Formula & Symmetry & Case & observed & Functional & Result \\
\hline
CsNbWO$_6$ & No. 74 & - & CsNbWO6 (alloy, Fd-3m): band gap = 3.5 eV (diffuse reflectance) & GGA-PBEsol & theoretical band gap 2.77 eV \\
Mg$_2$ZnHgSTe$_3$ & No. 25 & under biaxial strain of +1% in the (001) plane, other dimensions fixed & - & HSE06@PBE & theoretical lowest direct band-gap energy E$_{dir}$ 1.384 eV \\
MgZn2O3 & P63mc & +1.6% uniaxial strain along [1-100] & - & PET-OMAD-S (machine-learned potential) & cell volume per atom 11.9 Å3/atom \\
cubic perovskite caesium cadmium fluoride & No. 221 & - & - & GGA-PBEsol & cell volume per atom 17.8 Å3/atom \\
Fe$_3$RhN & No. 221 & (111) biaxial strain, ε = +0.8% & unstrained Fe3RhN (Pm-3m): saturation moment per atom = 1.66 μB (powder, saturation magnetisation) & DFT-LDA & net spin moment 1.39 Bohr magnetons per atom \\
Ba$_3$HfNb$_2$O$_9$ & No. 123 & - & - & GGA-PBEsol & enthalpy of formation -3.18 eV atom⁻¹ \\
Ti8Si5Ge3 & Cm & at 4 GPa & - & MACE-MPA-0 (machine-learned potential) & cell volume per atom 14.9 Å3/atom \\
HfZr3O8 & Amm2 & - & - & MACE-MPA-0+D3(BJ) (machine-learned potential) & cell volume per atom 11.4 Å3/atom \\